Compound; Space group; Case; Theory; Remark; Result; expt.
Fe3Si; Fm-3m; -; r2SCAN meta-GGA; -; "electronic density of states near the Fermi level (within about 0.2 eV) 0.717 states/eV per atom; Fermi velocity averaged over the Fermi surface 4.115 10⁵ m/s; electron spin polarization in an energy window around EF -41.99 %; highest spin moment of any atom 2.657 μ_B"; ordered moment = 1.35 μB (DO3 ordered, for Fe, polarized neutron diffraction)
silicon(IV) sulfide; P6_3/mmc; -; DFT-LDA; -; "electronic density of states near the Fermi level (within about 0.2 eV) 0.174 states/eV per atom; energy relative to the P6322 phase 169.5 meV atom⁻¹"; -
Cu-Zn compound Cu4Zn5; I4/mmm; biaxially strained by +2% in the (001) plane; r2SCAN meta-GGA; -; "electronic density of states near the Fermi level (within about 0.2 eV) 0.228 states/eV per atom; mean biaxial stress (tension positive) 1.299 GPa"; -
W-Co-Cu compound W3Co2Cu3; P-62m; fixed Ti3Co2Cu3 cell; r2SCAN meta-GGA; doubtful: the average over energy may be far from the value at the Fermi level itself, and can even change the other way; electronic density of states near the Fermi level (within about 0.2 eV) 0.809 states/eV per atom; -
Cd3SbBr3; Pm-3m; -; r2SCAN meta-GGA; -; electronic density of states near the Fermi level (within about 0.2 eV) 0.119 states/eV per atom; -
Ti-Cu-Al compound Ti2CuAl2; I4mm; biaxially strained by -2% in the (001) plane; GGA-PBEsol; -; "electronic density of states near the Fermi level (within about 0.2 eV) 0.684 states/eV per atom; E_strained − E_unstrained 5.541 meV atom⁻¹; mean biaxial stress (tension positive) -3.018 GPa"; -
CrNb9; P4/mmm; on the lattice of TiNb9; GGA-PBEsol; -; electronic density of states near the Fermi level (within about 0.2 eV) 1.479 states/eV per atom; -
rock-salt zinc(II) selenide; -; at p = 4 GPa; GGA-PBEsol; -; "electronic density of states near the Fermi level (within about 0.2 eV) 0.333 states/eV per atom; Fermi velocity averaged over the Fermi surface 5.110 10⁵ m/s"; -
Mo-Cu-Co compound MoCuCo; P2_1/m; -; r2SCAN meta-GGA; -; electronic density of states near the Fermi level (within about 0.2 eV) 0.449 states/eV per atom; -
ScAu; Pm-3m; -; GGA-PBEsol; -; "electronic density of states near the Fermi level (within about 0.2 eV) 0.768 states/eV per atom; Fermi velocity averaged over the Fermi surface 5.151 10⁵ m/s"; -
strontium cobalt antimonide SrCoSb; P6_3/mmc; fixed SrPdSb cell; GGA-PBEsol; -; "electronic density of states near the Fermi level (within about 0.2 eV) 1.671 states/eV per atom; electron spin polarization in an energy window around EF -76.09 %; modulus of rigidity (Hill average) 23.31 GPa; Young's modulus E in the Hill approximation 58.13 GPa; elastic constant C11 78.06 GPa; elastic constant C12 24.70 GPa"; -
Ni2Ir2Ge3Si; Pm; -; DFT-LDA; -; electronic density of states near the Fermi level (within about 0.2 eV) 0.273 states/eV per atom; -
Mn-Fe-Co-Pd compound Mn3Fe3Co2Pd2; P4mm; -; GGA-PBEsol; -; "electronic density of states near the Fermi level (within about 0.2 eV) 1.067 states/eV per atom; electron spin polarization in an energy window around EF -1.20 %; highest spin moment of any atom 3.346 μ_B"; -
Ni-Ag-Al compound NiAg6Al; P4/mmm; -; WC; -; electronic density of states near the Fermi level (within about 0.2 eV) 0.437 states/eV per atom; -
zinc nickel nitride ZnNiN; P4/mmm; fixed MgNiN cell; WC; doubtful: the average over energy may be far from the value at the Fermi level itself, and can even change the other way; electronic density of states near the Fermi level (within about 0.2 eV) 0.751 states/eV per atom; -
gold bismuth sulfide AuBiS; P1; fixed CuBiS cell; GGA-PBEsol; -; electronic density of states near the Fermi level (within about 0.2 eV) 0.137 states/eV per atom; -
Pd-Ni compound Pd5Ni4; Immm; uniaxial strain ε = +1% along [100]; GGA-PBEsol; -; "electronic density of states near the Fermi level (within about 0.2 eV) 1.604 states/eV per atom; electron spin polarization in an energy window around EF -74.48 %; highest spin moment of any atom 0.801 μ_B; E_strained − E_unstrained 0.688 meV atom⁻¹; uniaxial stress σ (positive in tension) 1.758 GPa"; -
PtPdSi2; P21/m; -; GGA-PBEsol; -; electronic density of states near the Fermi level (within about 0.2 eV) 0.237 states/eV per atom; -
barium iridium lead oxide BaIrPbO6; P312; -; DFT-LDA; -; "electronic density of states near the Fermi level (within about 0.2 eV) 0.883 states/eV per atom; highest spin moment of any atom 0.000 μ_B"; -
Fe-Co-Pd-Ni compound Fe6Co2PdNi; P4mm; -; r2SCAN meta-GGA; -; "electronic density of states near the Fermi level (within about 0.2 eV) 0.499 states/eV per atom; electron spin polarization in an energy window around EF -53.00 %; highest spin moment of any atom 3.290 μ_B"; -
scandium indium gallium nitride ScInGa2N4; P4/mmm; -; SCAN+rVV10; -; electronic density of states near the Fermi level (within about 0.2 eV) 0.065 states/eV per atom; -
zirconium palladium silicide Zr2PdSi2; P4/mbm; -; DFT-LDA; doubtful: the average over energy may be far from the value at the Fermi level itself, and can even change the other way; electronic density of states near the Fermi level (within about 0.2 eV) 0.417 states/eV per atom; -
Fe-Co compound Fe7Co; R-3m; -; BEEF-vdW; -; "electronic density of states near the Fermi level (within about 0.2 eV) 0.711 states/eV per atom; electron spin polarization in an energy window around EF 1.96 %; highest spin moment of any atom 2.585 μ_B"; -
Cu2Sb-type manganese aluminum germanide; -; -; PBEsol+SOC; -; "electronic density of states near the Fermi level (within about 0.2 eV) 0.563 states/eV per atom; highest spin moment of any atom 1.793 μ_B; largest magnitude of the atomic orbital moment μL 0.020 μ_B"; ordered moment = 1.7 μB (Cu2Sb type, for Mn, M(I) site)